Calculated properties

rhombohedral antimony | r2SCAN+rVV10 | mean atomic volume 30.7 Å³ per atom; vs measured: volume 30.14 Å³/atom (diffraction)
barium magnesium oxide BaMg$_2$O$_3$ (No. 71), point defect Cl$_{\mathrm{i}}$ | the study of a defect (r2SCAN, against HSE06's band edges, with one trapped carrier's self-interaction removed) | defect formation energy for a midgap Fermi level, minimized over the allowed atomic chemical potentials 5.76 eV
Ca$_2$SF$_2$ (No. 164) | hybrid DFT (HSE06) | calculated electronic band gap 4.76 eV
strontium lanthanum gallium oxide Sr$_2$LaGaO$_5$ (No. 46) | hybrid DFT (HSE06) | mean atomic volume 14.8 Å³ per atom
lithium iron chromium oxide Li$_3$FeCr$_2$O$_6$ (No. 12) | r2SCAN+U (remark: the magnetic order is undecided) | energetic preference for ferromagnetism over the lowest-lying alternative ordering -48 meV per magnetic atom
Cu$_3$Au$_4$ intermetallic (No. 139), (1 0 7) facet | DFT (r2SCAN) | work function Φ 4.97 eV
double perovskite CaSr$_2$TeO$_6$ | derived from HSE06, and from the study of self-trapping (r2SCAN+rVV10, with the carrier's self-interaction removed), with any spin-orbit correction | calculated energy gap, corrected for any spin-orbit coupling, minus the depth of the self-trapped electron state below the CBM 3.12 eV
scandium magnesium boride ScMgB (No. 164) | DFT (r2SCAN) | density 2.66 g/cm³ | E$_{compound}$ − E$_{competing}$ phases 21 meV per atom | atomisation energy per atom 4.42 eV atom⁻¹ | Fermi-level density of states 0.66 per eV per atom
Ti$_6$Mn$_5$Al intermetallic (No. 71) | DFT (r2SCAN) | modulus of rigidity 39 GPa | Young's modulus E 96 GPa
hafnium copper oxide Hf$_3$CuO (No. 63), (0 2 3) facet | DFT (r2SCAN) | work function Φ 3.91 eV
In3VO6 (Ia-3), (111) surface, on: cation | r2SCAN+U | E$_{ad}$ of CO on a metal(loid) cation -0.53 eV
(20$\bar{2}$1)-oriented D019 InTi$_3$ surface | DFT (r2SCAN) | work function Φ 4.14 eV
barium gold tin sulfide BaAu$_2$SnS$_4$ (No. 20) | an optimally tuned hybrid (PBE-based) | optimally tuned α$_{SR}$ 26.5 % | ⟨r²⟩ − ⟨r⟩² of the Wannier function used for tuning 2.42 Å²
magnesium acetylide (No. 136) | DFT (r2SCAN) | magnetization M 0.00 μB/atom
Er$_3$Ag$_4$Sn$_4$ intermetallic (No. 71) | DFT (r2SCAN) | density 9.34 g/cm³ | E$_{compound}$ − E$_{competing}$ phases 26 meV per atom | Fermi-level density of states 0.21 per eV per atom
K2BiCl5 (Pnma) | HSEsol | magnetization M 0.00 μB/atom
Be4Te3Se (P-4m2) | DFT (r2SCAN) | compression modulus 63 GPa
CrMn$_2$SbO$_6$ (No. 146), start: HSE06 | DFT (HSE06) | bandgap of the HSE06 calculation used as input to G0W0 3.18 eV
PbZrF6 (C2/m) | DFT (r2SCAN) | mean atomic volume 13.9 Å³ per atom
magnesium mercury selenide Mg$_3$Hg$_2$Se$_5$ (No. 119) | r2SCAN+rVV10 | modulus of rigidity 15 GPa | Young's modulus E 41 GPa
GaGeO$_3$ (No. 162) | DD-r2SCANH with spin-orbit coupling | calculated electronic band gap 5.21 eV
epsilon-silver vanadium oxide | DD-RSH-CAM with spin-orbit coupling | calculated lowest direct band-to-band transition energy minus band gap in DD-RSH-CAM 0.17 eV
magnesium cyanamide (No. 166) | hybrid DFT (HSE06) | calculated smallest direct band-gap energy E$_g$,dir 5.94 eV
manganese zinc nitride Mn$_7$ZnN$_2$ (No. 123) | r2SCAN+rVV10 | formation energy per atom -0.39 eV atom⁻¹
HfZrOs$_2$ intermetallic (No. 225) | r2SCAN+rVV10 | formation energy per atom -0.69 eV atom⁻¹
SnMg$_2$GeN$_4$ (No. 31) | DFT (r2SCAN) | mean atomic volume 12.8 Å³ per atom
NaNdC$_2$O$_6$ (No. 26) | DFT (r2SCAN) | density 3.96 g/cm³ | E$_{compound}$ − E$_{competing}$ phases 27 meV per atom
titanium molybdenum boride Ti$_3$Mo$_3$B$_4$ (No. 38), (0 1 0) facet | DFT (r2SCAN) | work function Φ 3.83 eV
VCa$_2$O$_4$Cl (No. 57), point defect F$_{\mathrm{O}}$ | the study of a defect in HSE06 (on r2SCAN's structures) | deepest defect energy level above the VBM or below the CBM, whichever is closer (DFT-HSE06) 2.11 eV | impurity donor depth below the bottom of the conduction band with the HSE06 hybrid functional 2.11 eV
RuHg$_7$Cs$_8$H$_8$F$_{48}$ (No. 1) | DFT (r2SCAN) (remark: the magnetic order is undecided) | maximum on-site magnetic moment 1.60 Bohr magnetons | volume magnetization μ$_{0M}$ 0.04 T | energetic preference for ferromagnetism over the lowest-lying alternative ordering 0.0 meV per magnetic atom
Cd$_7$Ag$_{16}$CaSi$_8$S$_{32}$ (No. 8) | r2SCANh | calculated band gap with SOC 2.23 eV | density 4.41 g/cm³ | E$_{compound}$ − E$_{competing}$ phases 7 meV per atom
YGaO3 (R-3) | the study of doping limits (r2SCAN, against HSE06's band edges) | E$_{CBM}$ − E$_{pin}$ for n-type doping 1.87 eV